We ran vdW-DF-cx+U on half-Heusler GdPdSb and found that its mean atomic volume is 23.7 Å^3/atom.
When Sc3HfZr2Ni6 [C2/m] (-1% biaxial strain in the (001) plane) is calculated with HISS, the mean atomic volume is 15.8 Å^3/atom.
When Cs2ScO6Cl [Fm-3m] is calculated with MACE-MPA-0 (machine-learned potential), the mean atomic volume is 15.5 Å^3/atom.
Experimentally, SiC (24-layer polytype, R3m) has a volume of 10.37 Å³/atom (diffraction). When 4H-SiC [P63mc, hexagonal] is calculated with OFR2, the mean atomic volume is 10.4 Å^3/atom.
When MnZnCl2 [C2/m] is calculated with HSE06 (remark: doubtful: it relaxed to a cell whose proportions differ from the given one's by over 8%), the mean atomic volume is 30.4 Å^3/atom.
When SrRuFeGe2 [F222] is calculated with MACE-MPA-0 (machine-learned potential), the mean atomic volume is 19.3 Å^3/atom.
When SrPdAuAg [I-4m2, tetragonal] is calculated with r2SCAN+SOC, the mean atomic volume is 20.5 Å^3/atom.
When PdCuGa2 [Fm-3m, cubic] is calculated with vdW-DF2, the mean atomic volume is 16.7 Å^3/atom.
When Pt4Al3Sn5 [P-43m, cubic] is calculated with PBEsol, the mean atomic volume is 20.2 Å^3/atom.
When MoSiN2 [P3m1, trigonal] is calculated with OFR2, the mean atomic volume is 10.4 Å^3/atom.
When Ni3C [R-3c] (+2% uniaxial strain along [11-20]) is calculated with r2SCAN+rVV10, the mean atomic volume is 9.5 Å^3/atom.
When MgZrO3 [Imma, orthorhombic] is calculated with r2SCAN, the mean atomic volume is 11.8 Å^3/atom.
When Al2InGaPSb3 [Amm2, orthorhombic] is calculated with r2SCAN+D3(BJ), the mean atomic volume is 27.9 Å^3/atom.
We ran LDA on Pb3SnS4 [R-3m, rhombohedral] (under biaxial strain of -1.2% in the (0001) plane) and found that its mean atomic volume is 23.9 Å^3/atom.
When Ti2IrAl5 [C222] is calculated with r2SCAN, the mean atomic volume is 15.2 Å^3/atom.
We ran LDA on Zr3Cu2AuAl3 [P-62m, hexagonal] and found that its mean atomic volume is 16.6 Å^3/atom.
When Cs5AgCl4 [I4/mmm] (+0.8% uniaxial strain along [001]) is calculated with PET-MAD-S 1.6 (machine-learned potential), the mean atomic volume is 44.5 Å^3/atom.
We ran optPBE-vdW on Ta2WV2C5 [P3m1] and found that its mean atomic volume is 10.6 Å^3/atom.
We ran PBEsol on TaNbC2 [R3m, rhombohedral] and found that its mean atomic volume is 11.2 Å^3/atom.
When Ge8SSe6Te [Cmmm, orthorhombic] is calculated with r2SCAN, the mean atomic volume is 22.4 Å^3/atom.
When PtTiNb2S8 [P3m1, trigonal] (under biaxial strain of +1.2% in the (0001) plane) is calculated with r2SCAN+D3(BJ), the mean atomic volume is 19.6 Å^3/atom.
When PbCO2Cl [C2/m, monoclinic] (under biaxial strain of -2% in the (010) plane) is calculated with PBEsol, the mean atomic volume is 15.7 Å^3/atom.
We ran r2SCAN on HfNiCuIn [F-43m, cubic] (under biaxial strain of -1% in the (001) plane) and found that its mean atomic volume is 15.4 Å^3/atom.
We ran PET-MAD-S 1.6 (machine-learned potential) on Al4Sb3As [R-3m, rhombohedral] (pressure: 1.5 GPa) and found that its mean atomic volume is 21.7 Å^3/atom.
When Ti2PdN [P63/mmc, hexagonal] is calculated with MS2, the mean atomic volume is 12.6 Å^3/atom.
When Hf2TaV3N6 [R32] is calculated with r2SCAN+SOC, the mean atomic volume is 9.9 Å^3/atom.
When TiReSSe3 [P3m1, trigonal] is calculated with BEEF-vdW, the mean atomic volume is 22.0 Å^3/atom.
We ran r2SCAN on K3RbSnGeAs4 [P1, triclinic] and found that its mean atomic volume is 33.2 Å^3/atom.
We ran r2SCAN on Sr3Al2As4 [C2/c, monoclinic] (pressure: 1.5 GPa) and found that its mean atomic volume is 26.2 Å^3/atom.
When Ba2MgIn3 [Cm, monoclinic] (under biaxial strain of -0.75% in the (001) plane) is calculated with r2SCAN, the mean atomic volume is 32.7 Å^3/atom.
We ran rev-vdW-DF2 on YSc2InN [P4/mmm, tetragonal] and found that its mean atomic volume is 19.0 Å^3/atom.
When Au3SF2 [Immm, orthorhombic] (+0.8% axial strain in the [100] direction) is calculated with vdW-DF3-opt1, the mean atomic volume is 16.8 Å^3/atom.